With HSE06 hybrid DFT, we obtain for the (010) surface of Ta3W3Mo2 intermetallic (space group Immm) (11.3 Å thin film) a work function Φ of 4.91 eV.
With GGA-PBEsol, we obtain for a neutral Mo vacancy in V6MoAl (space group Pm-3) (32-atom cell) an average DOS within approximately ±0.4 eV of the Fermi level of 1.184 states/eV per atom.
Calculations on a Ge-for-N substitution (Ge_N) in CsNO2 (space group P3121) (doped with 16.7% germanium) with r2SCAN meta-GGA yield a total magnetization of the cell of 1 μ_B and a maximum local spin moment of 0.215 μ_B.
With GGA-PBEsol, we obtain for the (110) surface of Y5Pd4Ga intermetallic (space group P4/mmm) (7.4 Å thin film) an average DOS within approximately ±0.2 eV of the Fermi level of 0.734 states/eV per atom.
Calculations on the (100) surface of Pd4Sn (space group Fdd2) (9.6 Å film) with HSE06 hybrid DFT (remark: doubtful: the cells may differ in a second way, such as a distortion that only some of them made, so their differences needn't come from the stated change) yield a work function Φ of 4.90 eV.
Calculations on BaPt2As2 (space group I4/mmm) with GGA-PBEsol yield a ΔEf of -0.79 eV/atom.
Calculations on Al2As5BGa2(11-20) (space group R3m) (5.8 Å thin film) with WC yield an electron affinity of 4.61 eV.
Calculations on CsHP (space group P1) with r2SCAN meta-GGA yield a calculated largest energy gap near the Fermi level of 2.209 eV and a calculated gap between the highest occupied and lowest unoccupied levels of 2.209 eV.
With GGA-PBEsol, we obtain for N8Si3Sn3 (space group Cc) a bulk modulus B0 of 153 GPa.
With vdW-DF3-opt1, we obtain for AsPTe3 (space group C2/m) a volume per atom of 26.7 Å^3/atom.
With HSE06 hybrid DFT, we obtain for the (100) surface of indium tantalum oxide InTaO3 (space group C2/m) (9.5 Å thin film) a calculated minimum direct band gap of 1.536 eV.
Calculations on WMo3Se3Te5 (space group P1) with HSE06 hybrid DFT yield a calculated largest energy gap near the Fermi level of 1.140 eV and a calculated gap between the highest occupied and lowest unoccupied levels of 1.140 eV.
With r2SCAN meta-GGA, we obtain for a (100) film of MoCo2Pt (about 7 Å thick) an average DOS within approximately ±0.2 eV of the Fermi level of 0.843 states/eV per atom, a DOS spin polarization near EF of -5.81 % and a maximum local spin moment of 1.964 μ_B.
Calculations on a neutral As vacancy (site 4 of 8) in In7AlAs8 (space group R3m) (48-atom cell) with HSE06 hybrid DFT (remark: doubtful) yield a total magnetization of the cell of 1 μ_B.
Calculations on a thin (110)-oriented layer of Ti5In4 intermetallic (ca. 7 Å thick, outermost indium exchanged for lead) with HSE06 hybrid DFT yield a work function Φ of 4.31 eV.
Calculations on the (001) surface of potassium thallium vanadium selenide K2TlVSe4 (space group I-42m) (7.6 Å thin film) with HSE12 yield an electron affinity of 3.41 eV.
Calculations on Sn3S4Se2 (space group C2/m) with DFT-LDA yield an electron effective mass m* of 0.28 mₑ.
Calculations on I substituting for Te in CuGa2Te4 (space group P-42m) (1 in 16) with r2SCAN meta-GGA yield a cell length a of 5.800 angstrom, a c of 6.199 angstrom, a mean dopant–neighbour distance over the 3 closest atoms of 2.771 angstrom and a change in cell volume per atom of 0.893 %.
With GGA-PBEsol, we obtain for the (11-20) surface of Fe (space group P6/mmm) (3.8 Å film) a calculated band gap of 0.00 eV. As measured, bulk Fe (Im-3m) has a band gap of 0 eV (a metal, no gap).
Calculations on a thin (110)-oriented layer of Ba2Zn intermetallic (thickness: approx. 12 Å) with HSE12 yield a calculated band gap of 0.00 eV.
With HISS, we obtain for Mg6RhAg intermetallic (space group I4/mmm) an average DOS within approximately ±0.4 eV of the Fermi level of 0.281 states/eV per atom.
Calculations on the (110) surface of barium magnesium hydride BaMgH4 (space group Cmcm) (3.9 Å thin film) with HSE06 hybrid DFT yield a calculated band gap of 3.86 eV.
Calculations on a Li-for-Ge substitution (Li_Ge) in beta-Ge3N4 (space group P63/m) (site fraction 1/18) with MACE-MPA-0 (machine-learned potential) yield a substitution energy of 3.39 eV.
With r2SCAN meta-GGA, we obtain for Ag2AsNaO4(100) (space group I-42m) (7.4 Å thin film) a surface energy γ of 0.75 J m⁻².
Calculations on neutral interstitial Se (Se_i) in S3Se4Sn4Te (space group R3m) (24-atom host supercell) with r2SCAN meta-GGA yield a maximum host-atom displacement of 0.170 angstrom.
Calculations on the (001) surface of indium phosphide InP (space group P42/mnm) (6.2 Å thin film) with GGA-PBEsol yield a surface energy γ of 0.71 J m⁻². In experiments on InP (F-43m), the surface energy is 0.86 J/m² ((110) face, fracture surface energy).
Calculations on Ag3CuS4Se2Sn2 (space group P1) with PET-OMAD-S (machine-learned potential) yield a modulus of rigidity (Hill average) of 14.31 GPa, an E_VRH of 39.64 GPa, a highest Γ-point phonon frequency of the simulation cell of 350.2 1/cm, an energy of mixing ΔE_mix (reference states: Ag2SnS2Se and Cu2SnS2Se, both in space group Cmc21) of 2.428 meV atom⁻¹, a Poisson's ratio (Hill) of 0.385 and a longitudinal wave speed cL in a polycrystal of 3.777 km s⁻¹.
Calculations on a La-for-W substitution (La_W) in α-CW (site fraction 1/18) with r2SCAN meta-GGA (remark: doubtful: the average over energy may be far from the value at the Fermi level itself, and can even change the other way) yield an average DOS within approximately ±0.4 eV of the Fermi level of 0.281 states/eV per atom.
Calculations on La2MgO6Si(100) (space group I4/m) (5.4 Å thin film) with GGA-PBEsol yield an ionisation energy of 5.72 eV.
With r2SCAN meta-GGA, we obtain for the (010) surface of BaRh2In5 intermetallic (space group Immm) (19.5 Å thin film) an avg. NN distance rNN of 2.751 angstrom, a film thickness (nucleus to nucleus) of 18.44 angstrom and a minimum atomic pair distance r_min of 2.559 angstrom.
Calculations on Pt2SSe3SnTe2 (space group Cm) with optB88-vdW (remark: doubtful: the gap is so narrow that the bands may be crossed or inverted) yield a calculated band gap of 0.11 eV.
With BEEF-vdW, we obtain for neutral antisite Al on the Fe sublattice (Al_Fe) (site 1 of 3) in Fe3ZnAl4 intermetallic (space group P4/mmm) (32-atom simulation cell, with respect to the elemental phases) (remark: doubtful: it includes the strain energy of another functional's geometry) a formation enthalpy of 1.12 eV.